When Ag2CdSiSeTe3 (Cm) (-3.6% biaxial strain parallel to (100), zero out-of-plane strain) is calculated with HISS, the calculated minimum direct band gap is 1.728 eV, the E(ε) − E(0) is 27.51 meV/atom and the half-trace of the in-plane stress tensor (compression negative) is -4.306 GPa.

We ran HSE on Rh2CuV (Fm-3m) (with the lattice vectors of Rh2CuPb) and found that its near-Fermi-level density of states (DOS, window half-width ≈ 0.2 eV) is 0.314 states/eV per atom and its average electron speed at the Fermi level is 3.497 10⁵ m/s.

When MgGeN2 (magnesium germanium nitride) (R-3m) is calculated with PET-OMAD-S (machine-learned potential), the V/N is 9 Å^3/atom.

We ran r²SCAN on AlBAsSb (Pmm2) (-0.5% biaxial strain in the (001) plane) and found that its near-Fermi-level density of states (DOS, window half-width ≈ 0.2 eV) is 0.038 states/eV per atom, its E(ε) − E(0) is 0.512 meV/atom and its half-trace of the in-plane stress tensor (compression negative) is -0.765 GPa.

When HfRuSi (Pnma) is calculated with GGA-PBEsol (remark: without LO-TO splitting), the highest phonon wavenumber at q = 0 (without LO–TO splitting) is 410 cm-1.

We ran GGA-PBEsol on Fe4Al3 (I4/mmm) (uniaxial [001] strain of +3%) and found that its V/N is 12 Å^3/atom.

When Sc3CoRuNi (I4/mmm) is calculated with mBEEF, the calculated band gap Eg is 0.0 eV.

We ran OFR2 on Cu3AsSe4 (I-42m) (-0.8% uniaxial strain along [001]) and found that its V/N is 21 Å^3/atom.

When NaAlI4 (sodium tetraiodoaluminate) (I-4) is calculated with PET-OMat-S (machine-learned potential), the B0 is 3 GPa.

We ran optB86b-vdW on 1T-niobium ditelluride (at a pressure of 1 GPa) and found that its near-Fermi-level density of states (DOS, window half-width ≈ 0.2 eV) is 0.683 states/eV per atom and its average electron speed at the Fermi level is 4.342 10⁵ m/s.

We ran LDA on NaScS2O8 (P-3m1) and found that its G_VRH is 32.94 GPa, its Hill-averaged Young's modulus is 82.57 GPa, its single-crystal elastic constant C11 is 141.2 GPa, its single-crystal elastic constant C12 is 73.04 GPa and its single-crystal elastic constant C13 is 23.08 GPa.

When Y2NiZn (Fm-3m) is calculated with r2SCAN+rVV10, the calculated band gap Eg is 0.0 eV.

We ran GGA-PBEsol on CaScSb (P4/nmm) and found that its lowest zone-centre optic mode frequency (negative when imaginary) is 83.64 cm-1.

When MgHf2Sn (P4/mmm) is calculated with rMS-RPBEl, the formation energy is -0.2 eV atom⁻¹.

When Li3LaSb2 (P-3m1) is calculated with HSE, the calculated minimum direct band gap is 1.107 eV.

When BeCd2ZnS4 (R3m) (uniaxial [11-20] strain of +2.4%) is calculated with HSE, the calculated minimum direct band gap is 2.579 eV.

Measurements on CuAl (C2/m) find a formation enthalpy of -9.8 kcal/mol (298 K). We ran LDA on CuAl (Amm2) (remark: doubtful: it includes the strain energy of another functional's geometry) and found that its formation energy is 0.0 eV atom⁻¹.

We ran HISS+SOC on HfV2C2 (Immm) and found that its calculated band gap Eg is 0.0 eV.

When Mn3Pd2PtNi6 (C2/m) is calculated with r²SCAN, the calculated band gap Eg is 0.0 eV.

We ran HSE on CaIr2SiGe (I4mm) and found that its formation energy is -0.9 eV atom⁻¹.

When LiCdSb (P63mc) is calculated with r2SCAN0, the calculated band gap Eg is 1.6 eV.

When MgCrO4 (phase not stated) is measured, the formation enthalpy is -321.1 kcal/mol (298 K). We ran r²SCAN on MgCrO4 (I41/amd) and found that its formation energy is -2.2 eV atom⁻¹.

We ran SevenNet-l3i5 (machine-learned potential) on Au5Si (P-62m) (remark: doubtful: it relaxed to a cell whose proportions differ from the given one's by over 8%) and found that its single-crystal elastic constant C11 is 153.1 GPa, its single-crystal elastic constant C12 is 153.8 GPa, its single-crystal elastic constant C13 is 92.76 GPa, its single-crystal elastic constant C33 is 111.2 GPa and its single-crystal elastic constant C44 is -11.95 GPa.

In experiments on AgAlSe2 (I-42d), the volume is 23.83 Å³/atom (diffraction). When AgAlSe2 (silver aluminium selenide) (P-4m2) is calculated with GGA-PBEsol, the V/N is 24 Å^3/atom.